Formula  Symmetry  System  Theory  Remark  Result  lab value
PtNiCu3Al5  P4mm  -  MACE-MPA-0 (machine-learned potential)  -  stiffness matrix element C44 77.46 GPa; Poisson's ratio (Hill) 0.411; v$_{L}$ (polycrystal) 4.968 km s⁻¹; polycrystalline shear wave velocity 1.935 km s⁻¹; elastic-constant Debye temperature T$_{D}$ 276.6 K  -
MgZrCoIn  F-43m  on the lattice of MgZrIrIn  LDA  doubtful  net spin moment 0.00 μ_B/atom  -
wurtzite ZnS  -  strained +2.4% in shear between [1$\bar{1}$00] and [11$\bar{2}$0]  r²SCAN  -  conduction-band effective mass 0.20 m₀  unstrained ZnS (P63mc): electron mass = 0.28 m_e (experimental value quoted from Madelung's 1992 compilation)
hexagonal MoSi$_{2}$  -  +0.8% equibiaxial strain in (10$\bar{1}$0)  PBEsol  doubtful: the gap is so narrow that the bands may be crossed or inverted  calculated band gap 0.04 eV  -
ZnLaSi$_{2}$  No. 11  uniaxial strain ε = -0.75% along [100]  r²SCAN  -  atomic volume 19.9 Å3/atom  -
Co$_{8}$W$_{3}$Mn  No. 115  -  PBEsol  -  atomic volume 11.5 Å3/atom  -
Hf$_{2}$TiLiO$_{6}$  No. 87  -  PBEsol  -  atomic volume 9.8 Å3/atom  -
MnAgSe$_{2}$  No. 160  -  PBEsol+DMFT  -  largest paramagnetic-state d-shell local moment at long times 3.798 μ_B; largest equal-time local magnetic moment of any d shell 3.942 μ_B  -
CdCaPH  No. 186  -2% equibiaxial strain in (0001)  r²SCAN  -  atomic volume 18.7 Å3/atom  -
Ti$_{3}$Ge  No. 223  -  PBEsol  -  average DOS within approximately ±0.2 eV of the Fermi level 1.479 states/eV per atom; Hill-averaged shear modulus G$_{H}$ 59.23 GPa; polycrystalline Young's modulus (Hill) 155.1 GPa; stiffness matrix element C11 235.7 GPa; stiffness matrix element C12 85.34 GPa; stiffness matrix element C44 50.47 GPa  -
SbNO$_{2}$H$_{6}$  No. 65  -  rev-vdW-DF2  -  atomic volume 10.6 Å3/atom  -
Heusler SnCo$_{2}$Ti  No. 225  -  rSCAN  -  net spin moment 0.50 μ_B/atom  saturation moment per atom = 0.49 μB (full Heusler)